## LiCuSb in P63mc, hexagonal
rSCAN results
volume: 18.1 Å^3/atom

## Cu2RhNiAl4 in Pmm2, orthorhombic
GGA-PBEsol results
volume: 12.7 Å^3/atom

## TiGeSi in F222, orthorhombic
revPBE results
volume: 15.5 Å^3/atom

## 4H-ZnS
DFT-LDA results
volume: 18.7 Å^3/atom
experiment: volume 19.81 Å³/atom (4-layer polytype, diffraction)

## MoWS2Se2 in P-6m2, 1 + 1 superlattice
GFN1-xTB (tight binding) results
remark: doubtful: it relaxed to a cell whose proportions differ from the given one's by over 8%
volume: 18.2 Å^3/atom

## ordered W0.5Mo0.5Ni3 in P-6m2, hexagonal
EAM (force field) results
volume: 11.8 Å^3/atom

## NbMoS4 in Cm, monoclinic
r²SCAN+D3(BJ) results
volume: 18.5 Å^3/atom

## K2PtSe2 in Immm, orthorhombic
GGA-PBE results
volume: 28.3 Å^3/atom

## MgFeS2O8 in C2/m, 1 + 1 superlattice
MACE-MPA-0 (machine-learned potential) results
volume: 12.1 Å^3/atom

## PdNiSeTe in P3m1
GGA-PBEsol results
volume: 18.3 Å^3/atom

## Sb3AlAs2P2 in Pm, monoclinic, 2 + 2 superlattice
MACE-MPA-0 (machine-learned potential) results
volume: 24.5 Å^3/atom

## ordered CoCuAl0.5In0.5 in P3m1, trigonal, 1 + 1 superlattice
GGA-PBE results
volume: 14.0 Å^3/atom

## CaCdAsH in P4/mmm, tetragonal, 1 + 1 superlattice
GGA-PBEsol results
volume: 19.5 Å^3/atom

## HfTiCN in C2/m, monoclinic, 1 + 1 superlattice
WC results
volume: 10.9 Å^3/atom

## In6AsPSb4 in P3m1, trigonal, 1 + 1 superlattice
GGA-PBEsol results
volume: 32.0 Å^3/atom

## ordered CoPdGe0.5Si1.5 in Pm, monoclinic
GGA-PBEsol results
volume: 13.2 Å^3/atom

## HfVSiGe in Pmm2
MACE-MPA-0 (machine-learned potential) results
remark: doubtful: it relaxed to a cell whose proportions differ from the given one's by over 8%
volume: 16.5 Å^3/atom

## ordered NiPdSi0.5Ge1.5 in Pm, monoclinic, 1 + 1 superlattice
GGA-PBEsol results
volume: 14.2 Å^3/atom

## Sc2TaVAl2As2 in Pm, monoclinic, 2 + 2 superlattice
GGA-PBE results
volume: 17.3 Å^3/atom

## MnFeNi in I4mm, tetragonal
rVV10 results
remark: not the ground state
volume: 11.2 Å^3/atom

## Pb2Sn2SeSTe2 in P4/mmm, 2 + 2 superlattice
DFT-LDA results
volume: 28.8 Å^3/atom

## CoPdNi2 in P2/m
GGA-PBEsol results
volume: 11.6 Å^3/atom

## ordered In0.5Ga0.5Sb in P-4m2, tetragonal, 2 + 2 superlattice
PET-OMat-S (machine-learned potential) results
volume: 33.2 Å^3/atom

## HfZrNbNiSi4 in Pm, monoclinic, 1 + 1 superlattice
GGA-PBE results
volume: 15.8 Å^3/atom